DFT results

| crystal | space group | expt. | method | volume [Å³/atom] |
|---|---|---|---|---|
| ZrTiO4 | I-4m2 | - | DFT-PBE | 13.2 |
| α-Sn | Fd-3m | volume 34.19 Å³/atom (diffraction) | CHGNet 0.3.0 (machine-learned potential) | 36.9 |
| GaSrLi$_{3}$Te$_{4}$ | P$\bar{4}$3m | - | DFT-PBEsol | 30.8 |
| Mg$_{2}$Sr$_{2}$Li$_{2}$O$_{5}$ | P$\bar{3}$m1 | - | rigid-ion Morse (force field) | 11.7 |